crystal & space group & method & remark & mean atomic volume [Å³ per atom] & measured \\
\hline
orthorhombic TiV$_{3}$ & No. 63 & r2SCAN+rVV10 & - & 14.1 & - \\
monoclinic BaCoTaO$_{5}$ & No. 15 & MACE-MPA-0 (machine-learned potential) & - & 15.0 & - \\
cubic LiTiRhPb & No. 216 & HSE06 hybrid DFT & - & 15.8 & - \\
tetragonal SrAl$_{2}$S$_{4}$ & No. 97 & MS1 & - & 24.2 & - \\
monoclinic HfTiS$_{4}$ & No. 12 & PET-MAD-S 1.6+D3(BJ) (machine-learned potential) & - & 20.7 & - \\
CuRu4Ni3 & P2/m & r2SCAN meta-GGA & - & 12.3 & - \\
rhombohedral BaNiGa$_{2}$ & No. 166 & GGA-PBEsol & - & 21.9 & - \\
InGaO3 & Cmc21 & PBEsol+D3(BJ) & doubtful: it relaxed to a cell whose proportions differ from the given one's by over 8% & 11.9 & InGaO3 (P63/mmc): volume = 11.42 Å³/atom (diffraction) \\
tetragonal La$_{2}$Sb & No. 139 & PET-MAD-S 1.6 (machine-learned potential) & - & 32.8 & volume = 32.32 Å³/atom (diffraction) \\
CrSi2-type TaGe$_{2}$ & - & GGA-PBEsol & - & 15.8 & volume = 15.79 Å³/atom (diffraction) \\
HfZrTiSe6 & P312 & rev-vdW-DF2 & - & 23.8 & - \\
orthorhombic Ti$_{2}$MoWGe$_{4}$Si$_{4}$ & No. 21 & HSE06 hybrid DFT & - & 14.5 & - \\
triclinic Li$_{6}$TaNb$_{4}$VCo$_{6}$Al$_{6}$ & No. 1 & PET-OMat-S (machine-learned potential) & - & 13.4 & - \\
Rb2KAt3 & P-3m1 & r2SCAN meta-GGA & - & 52.3 & - \\
rhombohedral Ti$_{6}$Ni$_{7}$ & No. 166 & PET-OMat-S (machine-learned potential) & - & 13.2 & - \\
orthorhombic Ta$_{3}$MoRh$_{2}$Co$_{2}$ & No. 42 & r2SCAN meta-GGA & - & 14.5 & - \\
tetragonal YScAg$_{4}$ & No. 123 & r2SCAN meta-GGA & - & 19.9 & - \\
Y3ScIr4 & P4/mmm & r2SCAN meta-GGA & - & 19.0 & - \\
monoclinic MoWNi$_{8}$ & No. 10 & r2SCAN meta-GGA & - & 11.8 & - \\
VRu2Ga & P42/mmc & MACE-MPA-0 (machine-learned potential) & - & 13.7 & - \\
tetragonal Pt$_{2}$AuPd$_{5}$ & No. 139 & PET-OMAD-S (machine-learned potential) & - & 14.9 & - \\
LaRu2In2B & P4/mmm & r2SCAN meta-GGA & - & 18.8 & - \\
rhombohedral Zr$_{3}$Ti$_{3}$Ir$_{2}$ & No. 155 & PET-OMat-S (machine-learned potential) & - & 17.9 & - \\
tetragonal V$_{2}$MoWPd$_{8}$ & No. 139 & SevenNet-l3i5 (machine-learned potential) & - & 15.0 & - \\